Q: What does PBEsol give for monoclinic ordered Hf0.5Ti0.5O2 (space group C2/m) (+3% axial strain along [010] at fixed cross-section)?
A: The average nearest-neighbor distance ⟨dNN⟩ is 1.976 Å, the minimum first-shell coordination distance d_min of Hf is 2.054 Å and the longest center-to-vertex distance in the Hf coordination polyhedron is 2.147 Å.

Task: estimate the TPSS result for TaNb2CO2 (space group Cm) (+1.5% uniaxial strain along [010]).
Answer: average volume per atom 12 Å³ per atom

Task: estimate the LDA result for a two-dimensional (2D) nanosheet of ZrSnS4 (uniaxial ΔL/L0 = +2.4% along the in-plane direction orthogonal to a shortest lattice vector).
Answer: ionization energy 6.7 eV

Q: What does PBEsol give for InGa2B2P5 (space group I-4m2) (-0.5% biaxial strain in the (001) plane)?
A: The energy difference ΔE with respect to the unstrained lattice is 0.592 meV atom⁻¹ and the ⟨σ∥⟩ (tension positive) is -0.954 GPa.

Q: What does HSEsol give for tetragonal Cu2ZnSnSe4 (space group I-42m)?
A: The calculated electronic band gap is 0.4 eV.
In the lab, Cu2ZnSnSe4 (I-4) shows a band gap of 1.05 eV (single crystal, electrolyte electroreflectance).

Q: What does HSE06@PBE give for orthorhombic SrCaSi (space group Pnma)?
A: The calculated min. direct gap is 0.886 eV.

Task: estimate the PBEsol result for tetragonal Ba2InSbO6 (space group P4/mmm).
Answer: average volume per atom 14 Å³ per atom

Q: What does PBE give for orthorhombic GeSi2O6 (space group C222) (biaxial ε∥ = +0.75%, (001) plane)?
A: The unit-cell parameter a is 5.201 Å, the unit cell dimension b is 9.164 Å, the c-axis lattice parameter is 5.640 Å, the crystallographic density Dx is 2.777 g/cm³, the average nearest-neighbor distance ⟨dNN⟩ is 1.638 Å and the minimum first-shell coordination distance d_min of Ge is 1.746 Å.

Q: What does PBEsol give for trigonal Ca3P2 (space group P-3m1)?
A: The electron band mass is 0.59 m0.

Task: estimate the PET-OMat-S (machine-learned potential) result for orthorhombic MgCd2Te3 (space group Cmc21).
Answer: average volume per atom 36 Å³ per atom

Q: What does PET-OMat-S (machine-learned potential) give for L10 CoPt (space group P4/mmm)?
A: The average volume per atom is 13 Å³ per atom.
When CoPt (P4/mmm) is measured, the volume is 13.34 Å³/atom (diffraction).

Task: estimate the PW91+U result for tetragonal ordered W0.75Mo0.25O3 (space group P4) (biaxial ε∥ = -3%, (001) plane) (remark: doubtful).
Answer: electron band mass 0.31 m0

Task: estimate the LDA result for a two-dimensional (2D) nanosheet of LiCuBr2 (uniaxial ΔL/L0 = +0.5% along the in-plane direction orthogonal to a shortest lattice vector).
Answer: energy difference ΔE with respect to the unstrained lattice -0.011 meV atom⁻¹ and uniaxial stress (tension positive) 0.107 N/m

Q: What does optB88-vdW give for orthorhombic Ta2O5 (space group Pmm2) (+0.75% shear, axes [001] and [100])?
A: The electron band mass is 0.57 m0.

Task: estimate the r2SCAN result for trigonal ZrMoCN (space group P3m1) (+3% axial strain along [0001] at fixed cross-section) (remark: doubtful).
Answer: energy difference ΔE with respect to the unstrained lattice 14.85 meV atom⁻¹

Q: What does HSE06 give for a two-dimensional (2D) nanosheet of ordered TiCl1.5Br1.5 (+2% in-plane biaxial strain)?
A: The highest spin magnetic moment among all atomic sites is 0.912 μB.